Compound & Symmetry & System & Functional & Remark & Mean atomic volume [Å3/atom] & measured \\
\hline
rhombohedral C1 Ge6 Sn1 & R3m, No. 160 & - & r²SCAN & - & 21.1 & - \\
tetragonal Cd1 Mg2 Zr2 & I4/mmm, No. 139 & - & rMS-RPBEl & - & 22.2 & - \\
tetragonal F1 In1 O3 Sr2 & P4/nmm, No. 129 & - & vdW-DF3-opt1 & - & 15.6 & - \\
SrLa2TiO6 & C2/m & - & GGA-PBEsol & - & 14.2 & - \\
trigonal Al2 F9 Sc1 & P$\bar{3}$m1, No. 164 & - & GGA-PBEsol & - & 13.1 & - \\
monoclinic As1 H1 Sr1 & P2$_{1}$/m, No. 11 & -0.8% equibiaxial strain in (010) & GGA-PBEsol & - & 21.2 & - \\
L21 NbRu$_{2}$Al & - & uniaxial strain ∥ [001]: +1.6% & optB86b-vdW & - & 14.7 & unstrained NbRu2Al (Fm-3m): volume 14.43 Å³/atom (diffraction) \\
rhombohedral Au3 V1 & R$\bar{3}$m, No. 166 & - & r²SCAN & - & 17.1 & - \\
orthorhombic Ge2 O6 Sc1 Ta1 & Amm2, No. 38 & - & PET-MAD-S 1.6+D3(BJ) (machine-learned potential) & - & 13.3 & - \\
MnP-type NiSi & - & uniaxial strain ∥ [100]: +2% & GFN1-xTB (tight binding) & doubtful: it relaxed to a cell whose proportions differ from the given one's by over 8% & 14.0 & unstrained NiSi (Pnma): volume 12.09 Å³/atom (diffraction) \\
monoclinic Bi1 In1 S2 & C2/m, No. 12 & - & HSE & - & 25.8 & - \\
wurtzite CdO & - & - & DFT-LDA & - & 15.8 & CdO (Fm-3m): volume 12.94 Å³/atom (diffraction) \\